DFT results

compound	symmetry	system	functional	result	experiment
CrTe	Fm-3m	-	DFT (r2SCAN)	volume per atom 23.6 A^3/atom	CrTe (P63/mmc): volume 21.31 Å³/atom (diffraction)
ordered LiSn0.5Si0.5S2	I-42m, no. 121	-	r2SCAN+rVV10	m*_DOS,e 1.92 m0; smallest principal value of the conduction-band effective mass tensor 0.31 m0; heaviest principal electron mass 1.01 m0; vertical energy gap from the conduction band edge to the next band up 0.73 eV; hole density-of-states effective mass 3.28 m0; m_h* along the lightest direction 0.47 m0	-
O2 Sn1	C2/m, no. 12	-	DFT (LDA)	crystallographic density D_x 6.68 g cm⁻³	O2 Sn1 (cassiterite, P42/mnm): density 6.992 g/cm³ (X-ray density)
K2 Pb1 S2	P-3m1, no. 164	-	r2SCAN+rVV10	calculated minimum direct energy gap 2.35 eV	-
Ac1 Sn2 Tc4	Cmmm, no. 65	-	linear response in PBEsol	electron-phonon coupling constant λ 0.33	-
Bi1 Br6 Cu1 Na2	R3, no. 146	-	PET-MAD, harmonic (on a structure that the potential relaxed and DFT didn't)	MLIP-predicted lowest ω_opt(Γ) (< 0 if imaginary) 38 cm⁻¹; ω_max(Γ) (MLIP, no LO-TO splitting) 194 cm⁻¹; lowest vibrational wavenumber among modes that double the unit cell (machine-learned force field, negative when imaginary) 21 cm⁻¹; frequency of the most unstable phonon mode with a machine-learned interatomic potential (negative, or 0 if all modes are stable) 0 cm⁻¹; phonon ω_max (MLIP) 199 cm⁻¹; ⟨ω_ph⟩ (ML potential) 101 cm⁻¹	-
O4 Rb1 Tl1 W1	C2/c, no. 15	-	DFT (r2SCAN)	crystallographic density D_x 6.27 g cm⁻³; formation energy with respect to competing phases 2 meV per atom; cohesive energy 5.23 eV/atom	-
Pb2UO5	C2/c	temperature: 300	Boltzmann equation in r2SCAN	average lattice thermal conductivity at 300 K from the Boltzmann transport equation with r2SCAN 1.47 W m⁻¹ K⁻¹	-